DFT results

* monoclinic TaNi4Ga in C2/m: optB88-vdW (remark: doubtful: it includes the strain energy of another functional's geometry) formation energy from the elements -0.28 eV atom⁻¹
* tetragonal W6Mo in I4/mmm: PET-MAD-S 1.6 (machine-learned potential) formation energy from the elements 0.00 eV atom⁻¹
* tetragonal ScHf4N4 in I4/m: r²SCAN+D3(BJ)-ATM+SOC (remark: doubtful: it includes the strain energy of another functional's geometry) formation energy from the elements -1.80 eV atom⁻¹
* orthorhombic Ti2V2GaS8 in Imm2: GGA-PBEsol formation energy from the elements -1.17 eV atom⁻¹
* VOF in Pnma: LDA (remark: doubtful: it includes the strain energy of another functional's geometry) formation energy from the elements -2.78 eV atom⁻¹
* Tl2TiCl2Br4 in C2/m: PET-MAD-S 1.6 (machine-learned potential) formation energy from the elements -1.46 eV atom⁻¹
* tetragonal ScPtPdZn in I-4m2: GGA-PBEsol formation energy from the elements -0.90 eV atom⁻¹
* cubic Hf3Au2Al in Fd-3m: r²SCAN+D3(BJ) formation energy from the elements -0.46 eV atom⁻¹
* orthorhombic Ag2AsSe3 in Imm2: MS0 (remark: doubtful: it includes the strain energy of another functional's geometry) formation energy from the elements -0.06 eV atom⁻¹
* tetragonal Ca2Pt3InAl4 in P-4m2: r²SCAN+SOC (remark: doubtful: it includes the strain energy of another functional's geometry) formation energy from the elements -0.89 eV atom⁻¹
* Ga3Al2N2Sb3 in Cm: PET-OMat-S (machine-learned potential) formation energy from the elements -0.11 eV atom⁻¹
* wurtz-stannite Ag2CdSiS4: GGA-PBEsol formation energy from the elements -0.47 eV atom⁻¹
* rhombohedral PtCu3 in R-3m: N12 (remark: doubtful: it includes the strain energy of another functional's geometry) formation energy from the elements -0.07 eV atom⁻¹; vs experimental value: PtCu3 (Pm-3m): formation enthalpy -43.19 kJ/mol, or -0.1119 eV/atom (powder, direct synthesis calorimetry)
* BaVNiAs2 in I-4m2: MACE-MPA-0 (machine-learned potential) formation energy from the elements -0.71 eV atom⁻¹
* Ru6Al4SiGe in C2/m: GGA-PBEsol formation energy from the elements -0.64 eV atom⁻¹
* La3Au2Si4 in C2/m: optB88-vdW (remark: doubtful: it includes the strain energy of another functional's geometry) formation energy from the elements -0.79 eV atom⁻¹
* Tl2PtCl4Br2 in I4/mmm: HSE06 formation energy from the elements -0.84 eV atom⁻¹
* YScTi2O7 in C2: LAK (remark: doubtful: it includes the strain energy of another functional's geometry) formation energy from the elements -3.65 eV atom⁻¹
* tetragonal Sc4ZrAg5 in P4/mmm: LDA (remark: doubtful: it includes the strain energy of another functional's geometry) formation energy from the elements -0.25 eV atom⁻¹
* monoclinic ordered Hf0.5Zr0.5Ta0.75Nb0.25Sn in C2: optPBE-vdW formation energy from the elements -0.27 eV atom⁻¹
* orthorhombic ordered Ba0.75Sr0.25Se0.75Te0.25 in Immm: HSE06 formation energy from the elements -2.19 eV atom⁻¹
* Ti10SiGe in C2/m: AM05 (remark: doubtful: it includes the strain energy of another functional's geometry) formation energy from the elements -0.30 eV atom⁻¹
* monoclinic ordered CdSn0.5Ge0.5PAs in C2: SCAN (remark: doubtful: it includes the strain energy of another functional's geometry) formation energy from the elements -0.12 eV atom⁻¹
* trigonal V3MnGa2C2 in P3m1: SevenNet-l3i5 (machine-learned potential) formation energy from the elements -0.43 eV atom⁻¹